Calculated properties

## Y₂AgF₇ (No. 166)
DFT-r2SCAN results
mean atomic volume: 14.6 Å³/atom

## K2CaCu2Se4 (C2/m)
r²SCAN+rVV10 results
mean atomic volume: 24.7 Å³/atom

## AgAu3Zn (P-1)
DFT-r2SCAN results
mean atomic volume: 16.7 Å³/atom

## Zr₂PTe₂ (No. 166)
r²SCAN+rVV10 results
mean atomic volume: 25.2 Å³/atom

## NaSn₃SbTe₅ (No. 160)
r²SCAN+rVV10 results
mean atomic volume: 31.8 Å³/atom

## PaTi₆Sn₄ (No. 166)
DFT-r2SCAN results
mean atomic volume: 20.2 Å³/atom

## TbCo₉Si₄ (No. 140)
DFT-r2SCAN results
mean atomic volume: 12.1 Å³/atom
measured: volume 12.43 Å³/atom (diffraction)

## Sm₃CoGaS₇ (No. 173)
DFT-r2SCAN results
mean atomic volume: 21.3 Å³/atom